We ran r2SCAN on KCuTe (P63/mmc) and found that its theoretical min. direct gap is 1.083 eV.
Experimentally, InSb (F-43m) has a band gap of 0.17 eV (ZnS type, 298 K). We ran M06-2X on zinc-blende InSb (F-43m) and found that its theoretical min. direct gap is 2.704 eV.
Experimentally, CuInS2 (I-42d) has a band gap of 1.5 eV (chalcopyrite). We ran HSEsol on chalcopyrite CuInS2 (I-42d) and found that its theoretical min. direct gap is 1.111 eV.
We ran RS-DDH+SOC on BaSrCdCl6 (Imm2) and found that its theoretical min. direct gap is 5.604 eV.
In the lab, unstrained InS (orthorhombic, Pnnm) shows a smallest direct gap of 2.58 eV (single crystal, 10 K, optical absorption). We ran HSE06+D3(BJ) on InS (P-6m2) (on the lattice of InSe) and found that its theoretical min. direct gap is 1.299 eV.
Measurements on BaO (Fm-3m) find a smallest direct gap of 3.98 eV (NaCl type, single crystal, 2 K, direct gap at X point). When rocksalt BaO is calculated with PBEsol, the theoretical min. direct gap is 1.832 eV.
When Mg4SSe2Te (R3m) is calculated with HSE06, the theoretical min. direct gap is 2.341 eV and the direction-averaged hole mass m_h (harmonic mean) is 0.487 m_0.
We ran r²SCANh on Al2SSe2 (Imm2) and found that its theoretical min. direct gap is 3.271 eV.
When CdZnSeTe (P3m1) is calculated with revM06, the theoretical min. direct gap is 2.535 eV.
Experimentally, GaAs0.75Sb0.25 (alloy, F-43m) has a band gap of 1.08 eV (film, 300 K, photoemission). When Ga4As3Sb (Amm2) is calculated with HSE12s, the theoretical min. direct gap is 0.655 eV.
When Ta2Nb2AsN3 (Pmm2) is calculated with rSCAN, the theoretical min. direct gap is 0.521 eV.
We ran optB88-vdW on SrI2 (R-3m) and found that its theoretical min. direct gap is 4.077 eV.
When Sr5Se4Te (Immm) (lattice parameters set to Ba5Se4Te values) is calculated with HSE06, the theoretical min. direct gap is 2.888 eV.
We ran PBE0-1/3+SOC on In2Ga2Al3Sb7 (R3m) and found that its theoretical min. direct gap is 1.451 eV.
When MgZn3S2Se2 (R3m) (uniaxial strain ∥ [0001]: -1%) is calculated with evGW0@r²SCAN, the theoretical min. direct gap is 3.149 eV.
We ran HSE06 on AcInSe2 (P21/m) (lattice parameters set to AcInTe2 values) and found that its theoretical min. direct gap is 2.061 eV.
In experiments on unstrained HfO2 (phase not stated), the smallest direct gap is 5.9 eV. We ran PBEsol on tetragonal HfO2 (biaxially strained by +3% in the (110) plane) and found that its theoretical min. direct gap is 4.534 eV.
We ran HSE06 on MgHg2Zn3Te6 (P3m1) (uniaxial strain ∥ [0001]: -2.4%) and found that its theoretical min. direct gap is 1.224 eV, its E(ε) − E(0) is 4.022 meV per atom and its uniaxial stress (+ tensile, − compressive) is -1.669 GPa.
We ran PBEsol on Ba5Ta4O15 (P-3m1) (biaxially strained by +2% in the (0001) plane) and found that its theoretical min. direct gap is 2.985 eV.
When InAl2GaAs2Sb2 (Pm) is calculated with HSE06, the theoretical min. direct gap is 0.727 eV.
When CdZn3STe3 (R3m) is calculated with HSE06, the theoretical min. direct gap is 1.769 eV.
When ZnY4Se7 (Cm) is calculated with LDA, the theoretical min. direct gap is 0.979 eV.
We ran HSE03 on InAl2P3 (P3m1) (at 1 GPa) and found that its theoretical min. direct gap is 2.637 eV.
When anti-Ruddlesden-Popper Ca4Sb2O (I4/mmm) (on the lattice of Ca4Bi2O) is calculated with r2SCAN, the theoretical min. direct gap is 1.587 eV.